Computed values

When tetragonal BaCoS2 in P4/nmm is calculated with r2SCAN, the calculated electronic band gap is 0.00 eV.
We ran r2SCAN on triclinic In4Hf2SnO12 in P1 and found that its average volume per atom is 12.3 Å^3/atom.
When monoclinic Ni3Ag6InSb in Cm is calculated with r2SCAN, the unit cell dimension a is 8.650 angstrom, the unit-cell edge length b is 4.064 angstrom, the cell parameter along the c axis is 10.63 angstrom, the theoretical density is 9.895 g/cc, the mean nearest-neighbour distance is 2.735 angstrom and the ∠(a, c) of the conventional cell is 107.9 degrees.
We ran MACE-MPA-0 (machine-learned potential) on tetragonal Sc4Rh3Cu in P4/mmm and found that its Hill-averaged shear modulus G_H is 49.53 GPa, its Young's modulus E in the Hill approximation is 130.2 GPa, its C11 is 183.4 GPa, its C12 is 83.71 GPa, its C13 is 82.39 GPa and its C33 is 185.9 GPa.
We ran r2SCAN on tetragonal La3V2O7 in I4/mmm (remark: not the ground state) and found that its electronic DOS in a window of about ±0.4 eV centered on the Fermi energy is 0.309 states/eV per atom and its spin polarisation in the vicinity of the Fermi level is 84.71 %.
When BiSb3S3Te3 in Imm2 (at 2 GPa) is calculated with HSE06, the electronic DOS in a window of about ±0.2 eV centered on the Fermi energy is 0.390 states/eV per atom.
When rhombohedral Zn3InAlTe6 in R3 is calculated with PET-OMat-S (machine-learned potential), the ΔE_f is -0.44 eV atom⁻¹.
When PdNiGe2 in P4mm is calculated with HSE06 (remark: doubtful: it includes the strain energy of another functional's geometry), the ΔE_f is -0.34 eV atom⁻¹.
When Co2FeSi in Fm-3m (-1.5% uniaxial strain along [111]) is calculated with PBEsol, the average volume per atom is 10.6 Å^3/atom.
When trigonal CdMg5S5Se in P3m1 is calculated with PET-OMAD-S (machine-learned potential), the Hill-averaged shear modulus G_H is 15.07 GPa, the Young's modulus E in the Hill approximation is 41.38 GPa, the C11 is 76.24 GPa, the C12 is 47.65 GPa, the C13 is 40.27 GPa and the C33 is 77.77 GPa.
When tetragonal TaPd7 in I4/mmm ((110)-plane biaxial strain: +3%) is calculated with LDA, the electronic DOS in a window of about ±0.2 eV centered on the Fermi energy is 0.488 states/eV per atom.
We ran rVV10 on triclinic C20H12N4NiS8 in P-1 (external pressure of 2 GPa) and found that its average volume per atom is 11.3 Å^3/atom. In experiments on C20H12N4NiS8 (P-1) at ambient pressure, the volume is 13.13 Å³/atom (293 K, diffraction).
We ran MACE-MPA-0 (machine-learned potential) on monoclinic Ni2GaS3 in Cm and found that its ΔE_f is -0.48 eV atom⁻¹.
When tetragonal Ba5Bi2OTe in P4/mmm is calculated with r2SCAN, the Debye characteristic temperature from elastic data is 177.1 K.
When trigonal Cr2BiTe6 in P-31m (AFM stacking of FM (0001) layers) is calculated with PBEsol, the magnetic moment per atom is 0.00 μB per atom.
When MgB2O4 in I4/m is calculated with LDA, the calculated lowest direct band-gap energy E_dir is 5.322 eV.
When trigonal CuAlF6 in P-3 ((0001)-plane biaxial strain: -0.8%) is calculated with PBEsol+DMFT, the largest paramagnetic-state d-shell local moment at long times is 1.805 μB and the largest instantaneous d-shell magnetic moment is 1.850 μB.
When SrHfSn2O6 in F-43m is calculated with r2SCAN (remark: doubtful), the electron effective mass m* is 0.37 m0.
We ran r2SCAN on orthorhombic Nb3Mo2Ru in Cmmm ((001)-plane biaxial strain: -0.75%) and found that its average volume per atom is 16.2 Å^3/atom.
When Ba3La3LuO9 in R3 is calculated with WC (remark: doubtful: it includes the strain energy of another functional's geometry), the ΔE_f is -3.31 eV atom⁻¹.
We ran r2SCAN+rVV10 on cubic MnFe7 in Fm-3m and found that its spin polarisation in the vicinity of the Fermi level is -63.73 % and its largest atomic spin magnetic moment is 3.542 μB.
We ran PBEsol on triclinic Nb3VAu2 in P-1 and found that its average volume per atom is 16.5 Å^3/atom.
We ran r2SCAN+D3(BJ)-ATM on TiAl7 in Fm-3m and found that its electronic DOS in a window of about ±0.2 eV centered on the Fermi energy is 0.598 states/eV per atom.
We ran PET-OMAD-S (machine-learned potential) on cubic Ag3PS4 in P-43m and found that its lowest optical-branch frequency at the BZ center (negative for an imaginary mode) is 38.47 cm^-1.